DFT results

| Compound | Symmetry | System | expt. | Functional | Volume [Å³ per atom] |
|---|---|---|---|---|---|
| Ag1 Au3 O6 | Pc, monoclinic | - | - | r²SCAN+rVV10 | 13 |
| Na2 Tl1 | I4/mmm, tetragonal | - | Na2 Tl1 (C2221): volume = 30.14 Å³/atom (diffraction) | r2SCAN | 29 |
| C13 P2 Sr4 | P-3, trigonal | - | - | r²SCAN+rVV10 | 15 |
| As3 Br1 Zn2 | Cc, monoclinic | - | - | HSE06 | 25 |
| Ag2 S2 Tl1 | I4/mmm, tetragonal | - | - | r2SCAN | 23 |
| Ge2 Hf2 Pd1 | I4/mmm, tetragonal | - | - | r2SCAN | 19 |
| Hg1 Ra1 S1 Te1 | P6<sub>3</sub>mc, hexagonal | - | - | vdW-DF-cx | 36 |
| Cl4 N4 Pt1 | I4/m, tetragonal | - | - | r²SCAN+D4 | 25 |
| Al2 Na1 Ni1 | Cmcm, orthorhombic | without spin polarization | - | r2SCAN | 19 |
| Ca1 Mn1 O3 | R-3c, rhombohedral | - | - | r2SCAN | 10 |
| ThAuGe | P3m1 | - | - | r2SCAN | 23 |
| Pt3 Rb2 S4 | Fmmm, orthorhombic | - | volume = 25.59 Å³/atom (diffraction) | r2SCAN | 25 |
| Ca1 K2 O6 Te2 | R-3m, rhombohedral | - | - | r2SCAN | 18 |
| SnI2Cl6 | C2/m | - | - | optB86b-vdW | 32 |
| F1 K2 O3 Rb1 Te1 | Cm, monoclinic | - | - | r2SCAN | 20 |
| Al1 Be1 Co1 Li1 | P4mm, tetragonal | - | - | r2SCAN | 12 |
| Mg1 O4 W1 | Cmcm, orthorhombic | - | Mg1 O4 W1 (P2/c): volume = 11.00 Å³/atom (diffraction) | r2SCAN | 13 |
| Sr2LaTaO6 | P21/c | - | - | r2SCAN | 15 |
| NaCl-type BaTe | - | - | volume = 42.62 Å³/atom (diffraction) | HSE06 | 44 |
| C1 F1 Na1 O3 Ra1 | P-6, hexagonal | - | - | r2SCAN | 15 |
| I1 O6 Pa1 | R-3, rhombohedral | - | - | PBEsol | 16 |
| Si1 Ta2 | I4/mcm, tetragonal | - | - | r2SCAN | 16 |
| SmTh2SnC | P4/mmm | - | - | r2SCAN | 26 |
| F6 Ge2 Te1 Ti1 | P1, triclinic | - | - | r²SCAN+rVV10 | 18 |
| La1 Ru1 | Pnma, orthorhombic | - | - | r2SCAN | 26 |
| α-PbO2-type ZnF<sub>2</sub> | - | - | ZnF2 (P42/mnm): volume = 11.55 Å³/atom (diffraction) | r2SCAN | 11 |
| Cu1 Li1 Sb2 Sr2 | P-6m2, hexagonal | - | - | r²SCAN+rVV10 | 27 |
| Ac3 Cu1 O7 Sn1 | P6<sub>3</sub>, hexagonal | - | - | r2SCAN | 16 |
| Ba3Pt2 | P4/mbm | - | - | r2SCAN | 33 |
| TlCu2S2 | I4/mmm | - | volume = 19.09 Å³/atom (diffraction) | r²SCAN+rVV10 | 19 |
| Br2 Pd1 Pt1 S1 | Cm, monoclinic | - | - | r²SCAN+rVV10 | 23 |
| Fe1 Ga1 H2 O4 | Pm, monoclinic | - | - | r²SCAN+rVV10 | 8 |